We ran DFT-PBEsol on V4In2BO (space group P-3m1) and found that its density ρ is 7.052 g cm⁻³, its average distance from each atom to its closest neighbor is 2.249 Å, its unit-cell edge length a is 3.112 Å, its unit-cell edge length c is 12.92 Å and its mean distance between the vanadium site and the 3 closest atoms is 2.036 Å.
When ordered Nb₀.₅Ta₀.₅C (space group P4/mmm, tetragonal) is calculated with DFT-PBE, the elastic modulus C13 is 102.0 GPa, the elastic modulus C33 is 757.5 GPa, the elastic modulus C44 is 186.1 GPa, the ν_H is 0.205, the longitudinal sound speed in the polycrystalline material is 7.527 km s⁻¹ and the transverse elastic wave velocity in the polycrystal is 4.586 km s⁻¹.
When Si3C2Ge (space group Imm2) (+1.6% uniaxial strain along [100]) is calculated with DFT-PBEsol, the volume is 13.2 A^3/atom.
When aluminum nitride (-1.2% [0001] uniaxial strain) is calculated with DFT-PBEsol (remark: without LO-TO splitting), the top zone-centre optical mode is 723 cm^-1. Experiment gives AlN (F-43m) a highest zone-centre phonon of 646 cm⁻¹ (film, infrared spectroscopic ellipsometry).
When SnSi2CO8 (space group C2) is calculated with PBE0, the calculated E_g (direct) is 5.754 eV.
When ZnMgGa₂Ge₂ (space group P3m1, trigonal) (fixed LiMgGa₂Ge₂ cell) is calculated with DFT-PBEsol, the calculated bandgap energy is 0.00 eV.
We ran DFT-r2SCAN on alpha-Ga₄GeO₈ (shear strain of +2.25% between the [010] and [001] directions) and found that its directionally averaged hole effective mass (harmonic mean) is 3.175 m_e, its strain energy is 1.592 meV atom⁻¹ and its shearing stress is 2.056 GPa.
When InGa₃Al₂P₂As₄ (space group P1, triclinic) is calculated with DFT-PBEsol, the unit-cell edge length a is 6.932 Å, the lattice parameter b is 6.932 Å, the unit-cell edge length c is 6.933 Å, the density ρ is 4.514 g cm⁻³ and the average distance from each atom to its closest neighbor is 2.412 Å.